* chalcopyrite BeSiAs2 in I-42d: GGA-PBEsol formation energy from the elements -0.20 eV atom⁻¹
* HfTiN2S in I4mm, biaxially strained by +1% in the (001) plane: LDA volume 17.8 Å3/atom
* SrCuSeF in P4/nmm, -1% [110] uniaxial strain: HSE06 theoretical energy gap 2.43 eV [measured: SrCuSeF (P4/nmm): optical gap 2.8 eV (at an unstated temperature, by optical transmission, on a film)]
* ScAlF6 in Fm-3m: PET-MAD-S 1.6 (machine-learned potential) isotropic aggregate V_P 8.122 km/s, speed of sound (shear waves, polycrystal) 4.456 km/s, Debye temperature from elastic constants 614.6 K